Task: estimate the DFT (PBEsol) result for orthorhombic intermetallic V2Pt3 (Cmcm) (using the V2Ni3 cell parameters).
Answer: compression modulus 681 GPa

Task: estimate the DFT (r2SCAN) result for tetragonal scandium gallium aluminum nitride Sc2GaAlN4 (P4mm) (remark: doubtful).
Answer: effective mass of electrons 0.28 m₀

Task: estimate the DFT (PBEsol) result for Ga3Al2N2Sb3 (I-4m2).
Answer: ΔH_f -0.03 eV/atom

Q: What does r2SCAN+rVV10 give for cubic chromium aluminum phosphide Cr6AlP (Pm-3)?
A: The average volume per atom is 11.2 Å3/atom.

Task: estimate the DFT (r2SCAN) result for rhombohedral titanium platinum nickel germanide Ti5Pt4NiGe5 (R3m) (external pressure of 1.5 GPa).
Answer: orientationally averaged effective hole mass (harmonic average) 0.740 m₀

Q: What does DFT (r2SCAN) give for SrGeP2O8 (C2/m)?
A: The average volume per atom is 12.2 Å3/atom.
Measurements on SrGeP2O8 (C2/c) find a volume of 12.17 Å³/atom (293 K, diffraction).

Task: estimate the DFT (LDA) result for bcc Fe (Im-3m) (+2% biaxial strain in the (110) plane).
Answer: magnetic moment 2.05 Bohr magnetons per atom
Experimentally, unstrained Fe (bcc, Im-3m) has a saturation moment per atom of 2.2 μB.

Task: estimate the DFT (LDA) result for cubic tantalum cobalt silicide TaCoSi (F-43m) (using the WCoSi cell parameters).
Answer: highest spin magnetic moment among all atomic sites 0.000 μ_B

Task: estimate the BEEF-vdW result for tetragonal Cd4 S1 Sb2 (I4/mmm).
Answer: DOS within ~0.2 eV of E_F 0.463 states/eV per atom

Q: What does DFT (PBEsol) give for orthorhombic intermetallic TiNi6Al (Pmm2)?
A: The average volume per atom is 11.1 Å3/atom.

Q: What does hybrid DFT (HSE06) give for hexagonal lanthanum zinc silicide La3Zn4Si2 (P-62m)?
A: The calculated energy band gap is 0.00 eV.

Task: estimate the hybrid DFT (HSE06) result for NiAs-type AlP (P63/mmc) (-1.5% (11-20) biaxial strain).
Answer: calculated energy band gap 0.00 eV
Measurements on unstrained AlP (zincblende, F-43m) find a band gap of 2.43 eV (300 K, indirect).

Task: estimate the rVV10 result for triclinic C7H6N4O (P-1) (remark: doubtful).
Answer: orientationally averaged effective hole mass (harmonic average) 4.353 m₀

Task: estimate the PET-MAD-S 1.6 (machine-learned potential) result for cubic lead niobium fluoride PbNbF6 (Fm-3m).
Answer: ΔH_f -2.95 eV/atom

Task: estimate the DFT (PBEsol) result for NiCu5 (P2/m).
Answer: cell parameter a 4.319 Å, lattice parameter b 2.516 Å, cell length c 6.136 Å, calculated density 9.376 g/cm3, avg. NN distance r_NN 2.488 Å and angle between the a and c axes of the conventional cell 90.66 degrees

Task: estimate the MACE-MPA-0 (machine-learned potential) result for cubic Ba3 Ge1 O1 (Pm-3m) (using the Ba3SnO cell parameters).
Answer: shear modulus (VRH average) 17.96 GPa, E_Hill 44.71 GPa, c11 56.97 GPa, c12 15.23 GPa, c44 16.25 GPa and ν (Hill average) 0.244

Q: What does DFT (PBEsol) give for monoclinic C1 Si7 (Pm)?
A: The average volume per atom is 17.2 Å3/atom.

Task: estimate the PET-OMat-S (machine-learned potential) result for RbTlZn2As2 (P-3m1).
Answer: shear modulus (VRH average) 22.65 GPa, E_Hill 55.31 GPa, c11 93.94 GPa, c12 25.68 GPa, c13 10.67 GPa and c33 42.62 GPa

Q: What does DFT (r2SCAN) give for orthorhombic intermetallic Y3Pt3Sn (Cmcm) (remark: doubtful: it relaxed to a cell whose proportions differ from the given one's by over 8%)?
A: The average volume per atom is 22.5 Å3/atom.

Q: What does rev-vdW-DF2 give for trigonal hafnium zirconium tin selenide Hf2ZrSn2Se10 (P-3m1)?
A: The calculated energy band gap is 0.29 eV.

Task: estimate the rev-vdW-DF2 result for rhombohedral Ca1 I2 Pb1 Se2 Tl2 (R3m).
Answer: calculated direct gap E_g,dir 1.353 eV

Task: estimate the AM05 result for orthorhombic intermetallic LaZn2GaAl (Imm2) (+0.5% (001) biaxial strain).
Answer: DOS within ~0.2 eV of E_F 0.296 states/eV per atom

Task: estimate the vdW-DF result for orthorhombic Mo1 Re1 Se8 V1 W1 (Pmm2).
Answer: ΔH_f -0.43 eV/atom

Task: estimate the DFT (PBEsol) result for orthorhombic intermetallic DyNiAl2 (Cmcm).
Answer: DOS within ~0.2 eV of E_F 2.174 states/eV per atom, electron spin polarization in an energy window around E_F -75.78 % and highest spin magnetic moment among all atomic sites 4.749 μ_B

Q: What does GAM give for orthorhombic Ga2 P1 Sb1 (Pmc21) (using the Ga2AsP cell parameters)?
A: The shear modulus (VRH average) is 41.03 GPa, the E_Hill is 107.3 GPa, the ν (Hill average) is 0.307, the speed of sound (longitudinal, polycrystalline) is 5.255 km s⁻¹ and the polycrystalline transverse sound velocity is 2.773 km s⁻¹.

Q: What does hybrid DFT (HSE06) give for Na2Ba2UO2S4 (P-1) (+3.6% uniaxial strain along [001])?
A: The average volume per atom is 23.8 Å3/atom.
When unstrained Na2Ba2UO2S4 (P-1) is measured, the volume is 22.92 Å³/atom (100 K, diffraction).

Task: estimate the DFT (PBEsol) result for rhombohedral strontium titanium ruthenium oxide Sr8TiRuO12 (R-3).
Answer: magnetic moment 0.09 Bohr magnetons per atom

Task: estimate the SevenNet-l3i5 (machine-learned potential) result for tetragonal strontium zirconium antimonide SrZrSb (I4/mmm).
Answer: lowest zone-center optical phonon frequency (negative if imaginary) 58.79 cm⁻¹

Task: estimate the PET-OMat-S (machine-learned potential) result for Cu2GaAlSe4 (Aem2) (+2.4% biaxial strain in the (001) plane).
Answer: average volume per atom 22.9 Å3/atom

Q: What does WC give for cubic intermetallic MgZrPdIn (F-43m)?
A: The ΔH_f is -0.46 eV/atom.

Q: What does r2SCAN+D3(BJ)-ATM give for tetragonal C6H8FNSe2 (P41) (remark: doubtful)?
A: The effective mass of electrons is 3.41 m₀.

Task: estimate the PET-OMAD-S (machine-learned potential) result for scheelite-type BaWO4 (I41/a) (initial structure: I41/a).
Answer: average volume per atom 16.5 Å3/atom